Computed values

With LDA, we obtain for a substitutional Ag impurity at the W site in WP2 (space group C2/m, no. 12) (16.7% Ag) a density of states within about 0.4 eV of the Fermi level of 0.361 states/eV per atom. Calculations on NiV2TiSi2 (space group R-3m, no. 166) with PBEsol yield an elastic constant C33 of 255.8 GPa, an elastic constant C44 of 104.1 GPa and a Poisson's ratio (Hill average) of 0.399. Experiment gives Ag2GeS3 (Cmc21) a = 11.79, b = 7.075, c = 6.342 Å (powder XRD refinement, on the paper's own axes). With HSE06, we obtain for Ag2GeS3 (space group Cmc21, no. 36) a lattice constant a of 11.96 Å, a lattice constant b of 7.067 Å and a lattice constant c of 6.444 Å. Calculations on IrLi2Br6 (space group R-3, no. 148) with rev-vdW-DF2 yield a formation energy of -1.1 eV per atom. With r²SCAN, we obtain for Sr2GeNAs (space group P21/m, no. 11) a hole mass (harmonic mean over directions) of 0.513 m_e. With HSE06, we obtain for the In4Rh5Mn(1 0 1) surface (space group P4/mmm, no. 123) (9.3 Å film) (remark: doubtful: it includes the strain energy of another functional's geometry) a surface energy of 2.0 J/m². With HISS, we obtain for the GaNi2Pt(1 0 0) surface (space group I-4m2, no. 119) (5.6 Å film) a calculated band gap of 0.0 eV. Calculations on the (001) surface of CoCu3Sn6 (space group P21/c) (4.6 Å film) with LDA yield a work function of 4.4 eV. With PBEsol, we obtain for the (111) surface of L12 PtNi3 (space group Pm-3m) (4.2 Å film) a magnetic moment of 0.6 μB per atom. Calculations on VBa2S4 (space group P21/m, no. 11) with r2SCAN+D3(BJ)-ATM yield a density of states within about 0.4 eV of the Fermi level of 0.269 states/eV per atom, a spin polarisation near the Fermi level of 99.36 % and a largest spin moment on one atom of 0.910 μB. With r2SCAN+rVV10, we obtain for the BiAlSr2O6(1 0 0) surface (space group I4/m, no. 87) (5.6 Å film) an electron affinity of 4.0 eV. With r²SCAN, we obtain for a neutral Te vacancy (site 2 of 8) in SnGeSb4Te8 (space group Pm, no. 6) (28-atom cell, from the pure elements) (remark: doubtful: it includes the strain energy of another functional's geometry) a formation energy of 1.4 eV.